When C7H8Cl2O4 in #5 (at p = 4 GPa) is calculated with rVV10 (remark: doubtful), the hole effective mass mh* harmonically averaged over directions is 9.054 m_e. When antimony trisulfide in #70 is calculated with r2SCAN, the mean atomic volume is 27.4 Å3/atom. When Sb2S3 (Pnma) is measured, the volume is 24.41 Å³/atom (diffraction). We ran SOGGA on Lu4AuCu2Ga in R-3m and found that its enthalpy of formation is -0.48 eV/atom. We ran HSE06 on CdHg3Zn3Te7 (cadmium mercury zinc telluride) in #160 ((0001)-plane biaxial strain: +2.4%, cell clamped out of plane) and found that its calculated E_gap is 0.64 eV. When silicon carbide in #115 (-1% biaxial strain parallel to (001)) is calculated with HSE06, the calculated E_gap is 0.00 eV. Experimentally, unstrained SiC (phase not stated) has a band gap of 3.2 eV. We ran r2SCAN on Cd2HgSe3 (cadmium mercury selenide) in #156 and found that its elastic modulus C33 is 79.87 GPa, its elastic modulus C44 is 12.66 GPa, its VRH Poisson's ratio is 0.369, its polycrystalline P-wave velocity is 3.361 km/s, its S-wave velocity of the polycrystalline material is 1.530 km/s and its θD from elastic constants is 166.8 K. We ran PBEsol on the W-Mo-Co compound W2MoCo3 in #25 (-2.4% biaxial strain parallel to (010)) and found that its mean atomic volume is 12.7 Å3/atom. When PdGaBr6 in P-1 is calculated with r2SCAN, the density of electronic states g(E) within roughly 0.2 eV on either side of the Fermi level is 0.612 states/eV per atom. When ScTe4 (scandium telluride) in #124 is calculated with r2SCAN, the polycrystalline shear modulus in the Voigt-Reuss-Hill approximation is 18.13 GPa, the Hill-averaged Young's modulus is 43.94 GPa, the elastic modulus C11 is 67.15 GPa, the elastic modulus C12 is 21.34 GPa, the elastic modulus C13 is 2.05 GPa and the elastic modulus C33 is 50.48 GPa. When LaFI2 in P63/mmc is calculated with r2SCAN+D3(BJ), the conduction-band effective mass is 1.26 m_e. When Ba2Y2Si2O in #139 is calculated with PBEsol, the mean atomic volume is 26.3 Å3/atom. When Ir7Co in Fm-3m is calculated with SevenNet-l3i5 (machine-learned potential), the polycrystalline shear modulus in the Voigt-Reuss-Hill approximation is 122.8 GPa, the Hill-averaged Young's modulus is 327.5 GPa, the elastic modulus C11 is 425.4 GPa, the elastic modulus C12 is 280.0 GPa, the elastic modulus C44 is 174.4 GPa and the VRH Poisson's ratio is 0.334. We ran PBEsol on Ti3NbCN2 in Imm2 and found that its density of electronic states g(E) within roughly 0.2 eV on either side of the Fermi level is 0.559 states/eV per atom. We ran HSE06+D3 on InSiS3 in #162 (ε = +3% along [1-100], all other strain components zero) and found that its calculated E_gap is 2.13 eV. When the Sr-Pd-In-Ga compound SrPdIn3Ga in #8 is calculated with r2SCAN, the density of electronic states g(E) within roughly 0.4 eV on either side of the Fermi level is 0.363 states/eV per atom. We ran PBEsol on SrCaS2O8 in R-3 and found that its mean atomic volume is 12.8 Å3/atom.